crystal & symmetry & system & lab value & method & remark & result \\
\hline
Zn$_2$Ga$_3$AlO$_8$ & R$\bar{3}$m, #166 & (0001) biaxial strain, ε = -0.75% & - & DFT (PBEsol) & - & relative change in the (0001) interplanar spacing 0.495 % \\
ZrW3Si8 & Cm & - & - & DFT (PBEsol) & - & volume 14.4 Å3/atom \\
TiMo & Cmmm, #65 & strained +1.2% in shear between [100] and [010] & - & DFT (PBEsol) & - & average distance from each atom to its closest neighbor 2.639 Å; shortest Ti nearest-neighbour distance 2.639 Å; largest Ti–ligand distance in the first coordination shell 3.139 Å \\
KAgCl$_2$ & P4/mmm, #123 & - & - & HSE06@PBE & - & calculated minimum direct band gap 4.219 eV \\
C49-TiSi$_2$ & - & strained +1.5% in shear between [100] and [010] & - & PET-MAD-S 1.6 (machine-learned potential) & - & ΔE vs. the undeformed cell 1.152 meV per atom; shear stress 1.721 GPa \\
Zn$_3$InScO$_6$ & R3m, #160 & - & - & DFT (PBE) & - & D$_{calc}$ 5.280 g/cm³; average distance from each atom to its closest neighbor 2.019 Å; length of lattice vector a 3.397 Å; length of lattice vector c 42.67 Å; average Sc-site bond length (5 nearest neighbors) 2.036 Å \\
AuInO2 & P3m1 & - & - & DFT (PBEsol) & - & D$_{calc}$ 8.652 g/cm³; average distance from each atom to its closest neighbor 2.149 Å; length of lattice vector a 3.642 Å; length of lattice vector c 5.743 Å; average In-site bond length (4 nearest neighbors) 2.149 Å \\
MgZnAsI & P3m1, #156 & - & - & PET-MAD-S 1.6+D3(BJ) (machine-learned potential) & - & bulk modulus B 29 GPa \\
SiS$_2$ & P6$_2$22, #180 & - & SiS2 (Ibam): formation enthalpy = -250.6 kJ/mol (298 K) & DFT (PBE) & - & enthalpy of formation -0.39 eV per atom \\
PdCu$_3$InBi & P$\bar{6}$m2, #187 & external pressure of 8 GPa & - & DFT (PBEsol) & doubtful & mean density of states in a window of roughly ±0.2 eV centred on E$_F$ 0.314 states/eV per atom \\
Ga3AlAs4 & P3m1 & +1.5% biaxial strain in the (0001) plane & - & GFN1-xTB (tight binding) & - & ΔE vs. the undeformed cell 3.880 meV per atom; average in-plane stress (σ$_{xx}$ + σ$_{yy}$)/2 (tensile > 0) 1.661 GPa \\
MgRhGe$_3$ & I4mm, #107 & at the lattice parameters of LaRhGe$_3$ & - & DFT (PBEsol) & - & mean density of states in a window of roughly ±0.2 eV centred on E$_F$ 0.348 states/eV per atom; direction-averaged Drude plasma frequency 4.494 eV; in-plane Drude plasma frequency 4.163 eV; Drude plasma energy ħω_p along the c axis 5.091 eV; ⟨ρλ⟩ (orientational average) 17.23 10⁻¹⁶ Ω m²; ρλ perpendicular to the c-axis 20.43 10⁻¹⁶ Ω m² \\
Pt$_2$GeSi & Pmn2$_1$, #31 & strained +2.4% in shear between [001] and [100] & - & DFT (LDA) & - & mean density of states in a window of roughly ±0.2 eV centred on E$_F$ 0.240 states/eV per atom \\
GaP & R$\bar{3}$m, #166 & (0001) biaxial strain, ε = +2.4% & unstrained GaP (cubic, F-43m): density = 4.138 g/cm³ (300 K) & DFT (PBEsol) & - & length of lattice vector a 3.920 Å; length of lattice vector c 18.93 Å; D$_{calc}$ 3.983 g/cm³; average distance from each atom to its closest neighbor 2.309 Å; shortest P nearest-neighbour distance 2.210 Å; largest P–ligand distance in the first coordination shell 2.408 Å \\
Ta3VO10 & Pm & +3.6% biaxial strain in the (001) plane & - & DFT (LDA) & doubtful & electron effective mass m* 3.43 m_0 \\
4H-ZnSe & P6$_3$mc, #186 & - & ZnSe (F-43m): band gap = 2.69 eV & HSE06@PBE & - & calculated VBM–CBM gap 2.33 eV \\
cubic GeSe & - & external pressure of 4 GPa & GeSe (Pnma) at ambient pressure: volume = 22.57 Å³/atom (diffraction) & PET-OMat-S (machine-learned potential) & - & volume 21.4 Å3/atom \\
In$_4$Al$_2$As$_3$Sb$_3$ & Amm2, #38 & external pressure of 3 GPa & - & AM05 & - & volume 23.0 Å3/atom \\
rutile-type IrO$_2$ & - & - & a = 4.48, c = 3.14 Å (tetragonal), density = 11.7 g/cm³ (tetragonal, 298 K) & DFT (PBE) & - & length of lattice vector a 4.529 Å; length of lattice vector c 3.180 Å; D$_{calc}$ 11.42 g/cm³; average distance from each atom to its closest neighbor 1.975 Å; shortest O nearest-neighbour distance 1.975 Å; largest O–ligand distance in the first coordination shell 2.008 Å \\
Rb$_4$MnGe$_2$O$_7$ & P$\bar{1}$, #2 & - & - & PBE+U & - & volume 21.1 Å3/atom \\
Ta$_3$TiSi$_4$ & Pm$\bar{3}$m, #221 & - & - & PBE+rVV10L & - & mean density of states in a window of roughly ±0.2 eV centred on E$_F$ 0.608 states/eV per atom \\
SnHgSe$_2$ & Cm, #8 & - & - & PET-OMat-S+D3(BJ) (machine-learned potential) & without LO-TO splitting & ω$_{max}$(Γ) 205 cm-1 \\
alpha-GeS & - & - & - & rSCAN & - & electron effective mass m* 0.26 m_0 \\
ScBN$_2$ & Amm2, #38 & at the lattice parameters of AlBN$_2$ & - & rev-vdW-DF2 & - & mean density of states in a window of roughly ±0.2 eV centred on E$_F$ 0.099 states/eV per atom \\
GaN & - & two-dimensional (2D) nanosheet & - & DFT (r2SCAN) & - & EA 2.83 eV \\
β′-AgZn & Pm$\bar{3}$m, #221 & +2.25% [110] uniaxial strain & - & DFT (PBE) & - & mean density of states in a window of roughly ±0.2 eV centred on E$_F$ 0.255 states/eV per atom; Fermi-surface average of v$_F$ 13.97 10⁵ m/s \\
EuBi$_3$ & P4/mmm, #123 & (001) biaxial strain, ε = +0.75% & - & DFT (PBEsol) & - & D$_{calc}$ 10.81 g/cm³; relative change in the (001) interplanar spacing -1.158 % \\
Au4InBi & R3 & -1.5% uniaxial strain along [0001] & - & DFT (LDA) & - & minimum optical phonon frequency ω$_{min}$ at the Γ point (imaginary modes negative) -28.65 cm-1 \\
HfVN$_2$ & Pmmm, #47 & (001) in-plane biaxial strain of -2.25%, no out-of-plane cell relaxation & - & DFT (PBE) & doubtful & ΔE vs. the undeformed cell 23.48 meV per atom \\
Sn$_2$SSe & P4/mmm, #123 & - & - & PW91 & - & bulk modulus B 52 GPa \\
HfCrN2 & P4/mmm & - & - & DFT (PBE) & - & mean density of states in a window of roughly ±0.2 eV centred on E$_F$ 0.350 states/eV per atom; Fermi-surface average of v$_F$ 5.737 10⁵ m/s; DOS spin polarization near E$_F$ 23.07 %; largest single-site spin moment (m$_{max}$) 2.741 μB \\
ScAlO3 & R3c & -1% uniaxial strain along [1-100] & - & SCAN & doubtful & electron effective mass m* 2.56 m_0 \\